First-principles data

Q: What does rSCAN give for Cu₃AuGe₄ (space group #10)?
A: The density of states within about 0.2 eV of the Fermi energy is 0.323 states/eV per atom.

Task: estimate the PET-OMat-S (machine-learned potential) result for AlGa₃ (space group #139) (pressure: 16 GPa) (remark: without LO-TO splitting).
Answer: ω_max(Γ) 270 cm^-1

Task: estimate the SevenNet-0+D3(BJ) (machine-learned potential) result for α-gallium phosphate.
Answer: cell volume per atom 13.0 Å³ per atom
In experiments on GaPO4 (P3121), the volume is 12.60 Å³/atom (173 K, diffraction).

Q: What does revPBE+D3(BJ) give for In₃P₂As (space group #156)?
A: The cell volume per atom is 26.6 Å³ per atom.